Simulation summary

| Crystal | Space group | System | Method | Calculated E$_{gap}$ [eV] | observed |
|---|---|---|---|---|---|
| layered perovskite KLaTiO$_4$ | - | - | HSE06 | 4.1 | band gap = 4.09 eV (powder) |
| Ag$_2$ScInS$_4$ | P3m1, no. 156 | - | HSE06 | 2.2 | - |
| Sr$_3$BiO$_3$I$_3$ | P2$_1$/m, no. 11 | - | DD-r2SCANH with spin-orbit coupling | 5.5 | - |
| CsAlSeI$_2$ | Immm, no. 71 | - | HSE06 | 3.9 | - |
| LiSrAs | P63/mmc | start: r²SCAN | GW (G0W0@r2SCAN) | 2.3 | - |
| BeIn$_2$S$_4$ | I-4, no. 82 | - | DD-r2SCANH with spin-orbit coupling | 3.4 | - |
| pyrite-type SiO$_2$ | - | - | HSE06 | 6.5 | SiO2 (amorphous, fused silica): band gap = 9.0 eV (298 K) |
| ordered Mg$_{0.5}$Cd$_{0.5}$S | I-42d, no. 122 | - | r2SCANh | 3.3 | - |